First-principles data

With DFT-PBEsol, we obtain for antiperovskite Ti3InC a formation energy per atom of -0.63 eV atom⁻¹.
With DFT (LDA), we obtain for rhombohedral Ca3Ga3SnGe2H3 (space group R3, rhombohedral) a formation energy per atom of -0.52 eV atom⁻¹.
Calculations on SnGeSi4 (space group I-4m2) with DFT-PBEsol yield a formation energy per atom of 0.08 eV atom⁻¹.
Calculations on TiVSiGe (space group Cmm2) with PET-OMAD-S (machine-learned potential) yield a formation energy per atom of -0.41 eV atom⁻¹.
With PET-OMAD-S (machine-learned potential), we obtain for rock-salt CdTe (space group Fm-3m) a formation energy per atom of -0.26 eV atom⁻¹. In the lab, CdTe (F-43m) shows a formation enthalpy of -92.5 kJ/mol (single crystal, 298 K).
Calculations on Hg2ZnTe3 (space group P3m1) with DFT (LDA) yield a formation energy per atom of -0.22 eV atom⁻¹.
Calculations on Ni3S2 (space group R32) with DFT-PBEsol yield a formation energy per atom of -0.47 eV atom⁻¹. As measured, it has a formation enthalpy of -216 kJ/mol (298.15 K, high-temperature oxide-melt solution calorimetry).
With MACE-MPA-0 (machine-learned potential), we obtain for Ta3Ru2Ti (space group P4/mmm) a formation energy per atom of -0.29 eV atom⁻¹.